Nb2In [I4/mmm] by DFT (PBEsol) (remark: doubtful) => Drude plasma energy (along c) 2.353 eV
tetragonal MgSr$_{5}$ [#123] by DFT (PBEsol) (remark: doubtful: two programs disagree under PBEsol) => Drude plasma energy (along c) 1.690 eV, resistivity times mean free path, ρλ (along c) 42.62 10⁻¹⁶ Ω m²
tetragonal PtRhMo [#107] by DFT (r2SCAN) (remark: doubtful) => Drude plasma energy (along c) 4.373 eV
tetragonal AuSrSi$_{3}$ [#107] by DFT (r2SCAN) (remark: doubtful) => Drude plasma energy (along c) 2.412 eV
rhombohedral PtMo$_{4}$ [#166] by DFT (PBEsol) (remark: doubtful) => Drude plasma energy (along c) 5.260 eV
hexagonal CuInLa$_{2}$Si$_{2}$ [#187] by DFT (r2SCAN) (remark: doubtful) => Drude plasma energy (along c) 1.048 eV
rhombohedral Sc$_{2}$GeTe [#166] by DFT (PBEsol) => Drude plasma energy (along c) 2.618 eV, resistivity times mean free path, ρλ (mean over directions) 38.57 10⁻¹⁶ Ω m², resistivity times mean free path, ρλ (in the basal plane) 36.41 10⁻¹⁶ Ω m², resistivity times mean free path, ρλ (along c) 43.76 10⁻¹⁶ Ω m², energy relative to the P63/mmc structure 21.56 meV/atom, Poisson's ratio (Hill average) 0.262
hexagonal ZnNiBa$_{2}$As$_{2}$ [#187] by DFT (PBEsol) (remark: doubtful) => Drude plasma energy (along c) 1.483 eV
rhombohedral Zn$_{2}$PtSr [#160] by DFT (r2SCAN) (remark: doubtful) => Drude plasma energy (along c) 3.235 eV, resistivity times mean free path, ρλ (along c) 26.35 10⁻¹⁶ Ω m²
tetragonal InTiY$_{2}$N [#123] by DFT (PBEsol) => Drude plasma energy (along c) 2.908 eV, resistivity times mean free path, ρλ (mean over directions) 18.57 10⁻¹⁶ Ω m², resistivity times mean free path, ρλ (in the basal plane) 19.30 10⁻¹⁶ Ω m², resistivity times mean free path, ρλ (along c) 17.25 10⁻¹⁶ Ω m², Poisson's ratio (Hill average) 0.233, longitudinal speed of sound in a polycrystal 5.665 km/s
CoPdO$_{2}$ delafossite, +1.5% uniaxial deformation along [0001] by DFT (PBEsol) (remark: doubtful: two programs disagree under PBEsol) => Drude plasma energy (along c) 0.436 eV, resistivity times mean free path, ρλ (along c) 1054 10⁻¹⁶ Ω m²; vs experiment: CoPdO2 (R-3m): plasma energy 0.285 eV (along c, at room temperature, from a fit to reflectance spectra, on a single crystal)
HfNbO4 [I-4m2] by DFT (r2SCAN) (remark: doubtful) => Drude plasma energy (along c) 0.572 eV, resistivity times mean free path, ρλ (along c) 94.81 10⁻¹⁶ Ω m²
YScSe2 [R3m] by DFT (r2SCAN) (remark: doubtful) => Drude plasma energy (along c) 1.491 eV
tetragonal CuTiHf [#129] by DFT (PBEsol) (remark: doubtful) => Drude plasma energy (along c) 2.945 eV
hexagonal LaBa [#187], with the lattice vectors of BaSr by BLYP (remark: doubtful) => Drude plasma energy (along c) 2.261 eV
trigonal Ag$_{2}$Cd$_{2}$CaBa [#164] by DFT (r2SCAN) (remark: doubtful) => Drude plasma energy (along c) 2.818 eV
trigonal Sn$_{2}$Co$_{2}$Si [#164] by DFT (r2SCAN) (remark: doubtful: two programs disagree under PBEsol) => Drude plasma energy (along c) 3.776 eV, resistivity times mean free path, ρλ (along c) 17.82 10⁻¹⁶ Ω m²
tetragonal CuRu$_{2}$NbMo$_{2}$ [#99] by DFT (PBEsol) (remark: doubtful) => Drude plasma energy (along c) 4.870 eV, resistivity times mean free path, ρλ (along c) 13.82 10⁻¹⁶ Ω m²
trigonal Ga$_{2}$Pd$_{2}$ScBa [#164], with the lattice vectors of BaYPd$_{2}$Ga$_{2}$ by DFT (r2SCAN) (remark: doubtful) => Drude plasma energy (along c) 1.659 eV
rhombohedral strontium monosilicide (SrSi) [#166] by DFT (PBEsol) (remark: doubtful) => Drude plasma energy (along c) 1.734 eV
LuZnGa3 [I4mm] by DFT (PBEsol) (remark: doubtful) => Drude plasma energy (along c) 3.950 eV
tetragonal ZnNbHf$_{2}$ [#123] by DFT (r2SCAN) (remark: doubtful) => Drude plasma energy (along c) 3.544 eV
NiCu [I41/amd], on the lattice of AuCu by DFT (PBEsol) => Drude plasma energy (along c) 4.358 eV, resistivity times mean free path, ρλ (mean over directions) 9.148 10⁻¹⁶ Ω m², resistivity times mean free path, ρλ (in the basal plane) 9.017 10⁻¹⁶ Ω m², resistivity times mean free path, ρλ (along c) 9.423 10⁻¹⁶ Ω m²
tetragonal ZnAu$_{2}$Zr [#123] by DFT (r2SCAN) (remark: doubtful) => Drude plasma energy (along c) 5.186 eV